Computed values

| formula | space group | experiment | method | result |
|---|---|---|---|---|
| InAsTe3 | P2_1/c | - | HSE06 hybrid DFT | calculated minimum direct band gap 1.38 eV; calculated band gap with SOC 1.16 eV; density 5.18 g cm⁻³; E_hull (compound itself excluded from the hull) 133 meV/atom |
| Ba3Lu4O9 | R3 | band gap = 5.64 eV (powder, diffuse reflectance) | HSE06 hybrid DFT | calculated minimum direct band gap 5.07 eV; calculated band gap with SOC 5.04 eV; density 8.03 g cm⁻³; E_hull (compound itself excluded from the hull) -9 meV/atom |
| ScAsO3 | R3m | - | r2SCAN meta-GGA | calculated minimum direct band gap 4.86 eV |
| SrCaLaBiO6 | Pc | - | HSE06 hybrid DFT | calculated minimum direct band gap 4.13 eV; calculated band gap with SOC 3.77 eV; density 6.23 g cm⁻³; E_hull (compound itself excluded from the hull) 51 meV/atom |
| ScTaO4 | C2/c | - | HSE06 hybrid DFT | calculated minimum direct band gap 5.55 eV |
| Li7Ti7Nb5O30 | P3 | - | HSE06 hybrid DFT | calculated minimum direct band gap 4.04 eV |
| BaIn2P2 | P2_1/m | - | r2SCAN+rVV10 | calculated minimum direct band gap 0.70 eV |
| SrBi2Se4 | R-3m | - | HSE06+D3 | calculated minimum direct band gap 1.07 eV; calculated band gap with SOC 0.32 eV; density 6.98 g cm⁻³; E_hull (compound itself excluded from the hull) 43 meV/atom |